Simulation summary

Q: What does r2SCAN, from the Fermi surface give for AlB2-type magnesium diboride?
A: The mean intraband plasma frequency is 7.13 eV.
When it is measured, the plasma energy is 6.3 eV (roughly, along c, from the spectral weight below 1.7 eV, at room temperature, by ellipsometry and reflectivity, on a single crystal).

Q: What does r2SCAN, from the Fermi surface give for Ca8N5 [C2/m]?
A: The mean intraband plasma frequency is 1.21 eV.

Task: estimate the r2SCAN, from the Fermi surface result for Sc2Mg2Rh [I4/mmm].
Answer: mean intraband plasma frequency 3.86 eV

Task: estimate the r2SCAN, from the Fermi surface result for CaNb2Tc3 [P4/mmm].
Answer: mean intraband plasma frequency 5.21 eV

Task: estimate the r2SCAN, from the Fermi surface result for 3R-tantalum carbosulfide.
Answer: mean intraband plasma frequency 4.17 eV

Q: What does r2SCAN, from the Fermi surface give for MnFeAl2 [P4/mmm]?
A: The mean intraband plasma frequency is 3.25 eV.

Task: estimate the r2SCAN, from the Fermi surface result for Hf8C3N4 [C2/m].
Answer: mean intraband plasma frequency 3.85 eV

Task: estimate the r2SCAN, from the Fermi surface result for Li6MgPb2 [P-3m1].
Answer: mean intraband plasma frequency 3.13 eV

Q: What does r2SCAN, from the Fermi surface give for YVB4 [Pbam]?
A: The mean intraband plasma frequency is 1.82 eV.

Q: What does r2SCAN, from the Fermi surface give for Th4Ni2C5 [Pmmm]?
A: The mean intraband plasma frequency is 3.28 eV.

Q: What does r2SCAN, from the Fermi surface give for Mg2PdAg [P4/mmm]?
A: The mean intraband plasma frequency is 8.01 eV.

Task: estimate the r2SCAN, from the Fermi surface result for Ti4Ni3 [R-3].
Answer: mean intraband plasma frequency 2.07 eV

Task: estimate the r2SCAN, from the Fermi surface result for Pd3Tl2S2 [R-3m].
Answer: mean intraband plasma frequency 2.86 eV

Task: estimate the r2SCAN+rVV10, from the Fermi surface result for Ge2Se3 [R-3m].
Answer: mean intraband plasma frequency 3.78 eV

Task: estimate the r2SCAN, from the Fermi surface result for Sb4AsSe7 [P-3m1].
Answer: mean intraband plasma frequency 2.20 eV

Q: What does r2SCAN, from the Fermi surface give for Cs2In7Sb [P-4m2]?
A: The mean intraband plasma frequency is 3.54 eV.

Q: What does r2SCAN, from the Fermi surface give for Ta2S [Pbcm]?
A: The mean intraband plasma frequency is 1.61 eV.

Task: estimate the r2SCAN, from the Fermi surface result for BaPtSi [P213].
Answer: mean intraband plasma frequency 2.49 eV

Q: What does r2SCAN+rVV10, from the Fermi surface give for TlSn2Te3 [Immm]?
A: The mean intraband plasma frequency is 4.13 eV.

Task: estimate the r2SCAN, from the Fermi surface result for Nb2Ga3 [P4/m].
Answer: mean intraband plasma frequency 3.24 eV

Task: estimate the r2SCAN, from the Fermi surface result for MoSn2 [P6222].
Answer: mean intraband plasma frequency 2.45 eV

Q: What does r2SCAN, from the Fermi surface give for Cu3Ag [P4/nmm]?
A: The mean intraband plasma frequency is 8.62 eV.

Task: estimate the r2SCAN, from the Fermi surface result for Ti3Ru4Si [Im-3m].
Answer: mean intraband plasma frequency 3.10 eV

Q: What does r2SCAN+rVV10, from the Fermi surface give for Hf3Zn5 [Cmcm]?
A: The mean intraband plasma frequency is 3.42 eV.

Q: What does r2SCAN, from the Fermi surface give for Sc2OsAu [Fm-3m]?
A: The mean intraband plasma frequency is 5.90 eV.

Q: What does r2SCAN+rVV10, from the Fermi surface give for Bi2InTe4 [R-3m]?
A: The mean intraband plasma frequency is 2.55 eV.

Task: estimate the r2SCAN+rVV10, from the Fermi surface result for Cs2HgSbBr6 [Fm-3m].
Answer: mean intraband plasma frequency 2.60 eV

Task: estimate the r2SCAN, from the Fermi surface result for Rh2SnSi [Pmmn].
Answer: mean intraband plasma frequency 5.43 eV

Q: What does r2SCAN+rVV10, from the Fermi surface give for CsSn6Te8 [C2/m]?
A: The mean intraband plasma frequency is 2.21 eV.

Q: What does r2SCAN, from the Fermi surface give for VReBe4 [F-43m]?
A: The mean intraband plasma frequency is 1.92 eV.

Task: estimate the r2SCAN, from the Fermi surface result for Sc4HfN5 [Immm].
Answer: mean intraband plasma frequency 4.42 eV

Q: What does r2SCAN, from the Fermi surface give for NiPdSi2 [Pmc21]?
A: The mean intraband plasma frequency is 5.11 eV.